* La2Cu3Ni2O8 (I4/mmm): r2SCAN (remark: the magnetic order is undecided) magnetic moment per atom 0.04 μB/atom
* wurtzite BrLi: HSE06 computed bandgap 6.15 eV [measured: BrLi (Fm-3m): optical gap 7.2 eV (lowest absorption peak)]
* MnNNi (P4/mmm): r2SCAN magnetic moment per atom 0.00 μB/atom
* Al2BeO4 (Fd-3m): r2SCAN high-frequency dielectric constant ε∞ (r2SCAN) 2.99
* CaZn(CO3)2 (R-3): r2SCAN crystallographic density Dx 3.50 g/cm³, ΔE vs. competing phases 1 meV atom⁻¹, atomization energy per atom 5.59 eV/atom [measured: density 3.45 g/cm³ (minrecordite)]
* Ca9O2Sb6 (I4/m): r2SCAN+rVV10 V/N 27.4 Å3/atom
* 3R-CrCuO2: PBE+U crystallographic density Dx 5.39 g/cm³
* Co9Fe9Mn2 (P4/mmm): r2SCAN maximum on-site magnetic moment 3.34 μB, volume magnetization μ0M 2.39 T, absolute value of the spin polarization at EF 33 %, ferromagnetic stabilization energy relative to the lowest competing magnetic order 84 meV per magnetic atom
* Ba2Mn3O8Y (P4/mmm): r2SCAN crystallographic density Dx 6.18 g/cm³, ΔE vs. competing phases 14 meV atom⁻¹, atomization energy per atom 5.64 eV/atom, density of states at the Fermi energy 0.12 per eV per atom
* CsCl-type CoZr: PBEsol V/N 15.4 Å3/atom [measured: volume 16.29 Å³/atom (diffraction)]
* LuOPZn (R-3m): r2SCAN V/N 15.8 Å3/atom
* Br2Co (P-3m1): r2SCAN magnetic moment per atom 0.00 μB/atom
* CmNiSnH2 (P63/mmc): the Hubbard-I limit (on PBEsol, with multiplets scaled as the lanthanides' are) valency of the f-element ion within the Hubbard-I approximation 3, energy to transfer an electron from the valence band to the f shell (Hubbard-I) 3.7 eV
* CrO3V (P21/m): r2SCAN+U crystallographic density Dx 5.05 g/cm³, ΔE vs. competing phases 172 meV atom⁻¹
* Cl3CsLi2 (Immm): r2SCAN V/N 24.3 Å3/atom
* Cl2KMn (P4/mmm): r2SCAN+U magnetic moment per atom 0.00 μB/atom